- rhombohedral Mo6Al7 (space group R-3m, rhombohedral), [11-20] axis strained by +1.6%, remaining dimensions unchanged: PBEsol average nearest-neighbor distance ⟨dNN⟩ 2.540 angstrom, smallest first-neighbour distance of aluminum 2.481 angstrom, first-shell Al bond distance (max.) 2.994 angstrom
- NaCl-type gallium phosphide: PET-MAD-S 1.6 (machine-learned potential) energy relative to zinc blende 493.8 meV atom⁻¹
- Li6MgF8 (space group Fm-3m): PBEsol mean atomic volume 9.1 Å³/atom
- trigonal ordered AlTe0.5Se0.25S0.25 (space group P3m1, trigonal), +2% uniaxial deformation along [1-100]: PBE+D3(BJ) electron band mass 0.42 m0
- rhombohedral CoAlO3 (space group R-3, rhombohedral): GW (G₀W₀@PBE) calculated min. direct gap 2.345 eV
- cubic Pt3ZnO4 (space group Pm-3n, cubic): PBE mean atomic volume 12.2 Å³/atom
- Ti2SeS (space group Imm2), +1.5% biaxial strain in the (100) plane, other dimensions held: PBEsol ⟨vF⟩ 2.152 10⁵ m/s
- hexagonal rhenium diboride: SCAN average DOS within approximately ±0.2 eV of the Fermi level 0.193 states/eV per atom
- trigonal Ti2VCN2 (space group P-3m1, trigonal): BLYP (remark: doubtful) mean atomic volume 9.8 Å³/atom
- rocksalt zirconium nitride: rVV10 average DOS within approximately ±0.2 eV of the Fermi level 0.346 states/eV per atom, ⟨vF⟩ 9.876 10⁵ m/s, Voigt–Reuss–Hill shear modulus 141.1 GPa, Hill-averaged Young's modulus 354.4 GPa, elastic tensor component C11 501.2 GPa, elastic tensor component C12 112.0 GPa; vs experiment: shear modulus 160 GPa, Young's modulus 510 GPa (fcc), C11 471 GPa (rock salt), C12 88 GPa (295 K, neutron scattering)
- trigonal MgZn5S6 (space group P3m1, trigonal): HSE06@PBE calculated min. direct gap 3.517 eV
- monoclinic GeSi2 (space group Cm, monoclinic), pressurized to 6 GPa: vdW-DF-cx (remark: doubtful: the gap is so narrow that the bands may be inverted) electron band mass 0.27 m0